First-principles data

Q: What does DFT (LDA) give for ordered Sn0.25Ge0.75 in R3m?
A: The computed band gap is 0.0 eV.

Q: What does rev-vdW-DF2+SOC give for rhombohedral CrCl3 in R-3?
A: The largest spin moment on one atom is 2.842 μB and the largest orbital moment on one atom, in size is 0.021 μB.
In the lab, it shows an ordered moment of 2.86 μB (for Cr, at 5.5 K, by neutron diffraction, on a single crystal).

Q: What does DFT-HSE06 give for V4NiGa in Cmmm?
A: The density of states within about 0.2 eV of the Fermi level is 0.506 states/eV per atom.

Q: What does DFT (LDA) give for the neutral As vacancy (site 4 of 4) in Al7P3As4 in R3m (cell size N_atoms = 42) (remark: doubtful)?
A: The net spin moment of the cell is 0.107 μB and the largest spin moment on one atom is 0.024 μB.

Q: What does PBEsol+SOC give for the (100) surface plane of TbAg2Si2 in I4/mmm (film thickness 4.1 Å)?
A: The work function is 4.1 eV.

Task: estimate the SevenNet-l3i5 (machine-learned potential) result for ThNiPb in F-43m (remark: without LO-TO splitting).
Answer: highest zone-center phonon frequency 119 cm⁻¹

Task: estimate the HISS result for a 2D sheet of Sb2S3 in P2_1/c (1L).
Answer: ionization potential 6.5 eV

Task: estimate the DFT-PBEsol result for SrNiCu2 in R3m.
Answer: elastic Debye temperature 283.2 K

Q: What does DFT-r2SCAN give for the (010) surface plane of Nb2WTiO8 in Cmmm (film thickness 10.3 Å)?
A: The surface energy is 1.1 J/m².

Q: What does GW (G0W0@r2SCAN) give for a Se-for-Br substitution in YClBr2 in C2/m (site fraction 1/16)?
A: The computed gap between filled and empty levels is 3.120 eV.

Q: What does DFT-HSE06 give for a Ga-for-Ge substitution in TiGeN2O in Cc (site fraction 1/6)?
A: The substitution energy is 1.4 eV.

Task: estimate the DFT-HSE06 result for an In-for-Sn substitution (site 1 of 2) in ordered Sn0.5Si1.5GeC in Pm (site fraction 1/4) (remark: doubtful: it includes the strain energy of another functional's geometry).
Answer: substitution energy -0.1 eV

Q: What does r2SCAN+rVV10 give for TiNi in Cmcm?
A: The volume is 13 Å³ per atom.
When TiNi (P21/m) is measured, the volume is 13.69 Å³/atom (diffraction).

Task: estimate the DFT-PBEsol result for ordered PbSi0.5Ge3.5 in Imm2.
Answer: density of states within about 0.4 eV of the Fermi level 0.122 states/eV per atom and energy of mixing from PbSi4 and PbGe4 in the Imm2 structure 0.334 meV/atom

Task: estimate the DFT (LDA) result for the (100) surface plane of PbCdSnTe3 in Imm2 (film thickness 4.4 Å).
Answer: electron affinity 3.9 eV

Q: What does DFT-PBEsol give for the neutral Ti vacancy (site 2 of 4) in Ti4Nb3 in P2_1/m (cell size N_atoms = 28)?
A: The density of states within about 0.4 eV of the Fermi level is 1.435 states/eV per atom.

Task: estimate the v2-sregTM result for NbMoN2 in P-31m.
Answer: density of states within about 0.4 eV of the Fermi level 0.435 states/eV per atom

Task: estimate the DFT-r2SCAN result for the neutral Pt vacancy in Ti3PtC2 in P6_3/mmc (cell size N_atoms = 48).
Answer: density of states within about 0.4 eV of the Fermi level 0.536 states/eV per atom

Q: What does N12 give for neutral antisite As on the Se sublattice (site 1 of 2) in Sc5AsSe4 in Immm (cell size N_atoms = 30)?
A: The density of states within about 0.4 eV of the Fermi level is 0.568 states/eV per atom.

Q: What does WC give for the (11-20) surface plane of InAl2 in P-3m1 (film thickness 7.5 Å)?
A: The work function is 3.9 eV.

Task: estimate the DFT-PBEsol result for a Bi-for-As substitution in Ag2InAsTe4 in I-4 (site fraction 1/4).
Answer: substitution energy -0.5 eV

Q: What does DFT-r2SCAN give for RuRh2Co in P4/mmm (remark: doubtful)?
A: The formation energy is 0.0 eV per atom.

Q: What does MACE-MPA-0 (machine-learned potential) give for MnFe3CoNi in P4mm?
A: The bulk modulus is 144 GPa.

Q: What does PBEsol+D3(BJ) give for Ca3N2 in P-3m1 (remark: doubtful: it includes the strain energy of another functional's geometry)?
A: The formation energy is -1.0 eV per atom.
Experiment gives Ca3N2 (Ia-3) a formation enthalpy of -0.904 eV/atom (298 K).